Calculated properties

| Crystal | Space group | System | Theory | Remark | Result | lab value |
|---|---|---|---|---|---|---|
| Ti3Mo2Ni | P4/mmm | - | DFT (r2SCAN) | without LO-TO splitting | highest optical phonon frequency at Γ 290 1/cm | - |
| CuAu-I-type PtMn | - | +2.25% (110) biaxial strain | DFT (PBEsol) | - | density of states within about 0.4 eV of the Fermi energy 0.625 states/eV per atom; max. Γ phonon freq. (computed cell) 220.3 1/cm; maximum local spin moment 3.551 μ_B; strain energy per atom 12.35 meV atom⁻¹; average in-plane stress (tensile positive) 6.109 GPa | unstrained PtMn (P4/mmm): ordered moment = 4.3 μB (powder, for Mn, 295 K, neutron diffraction) |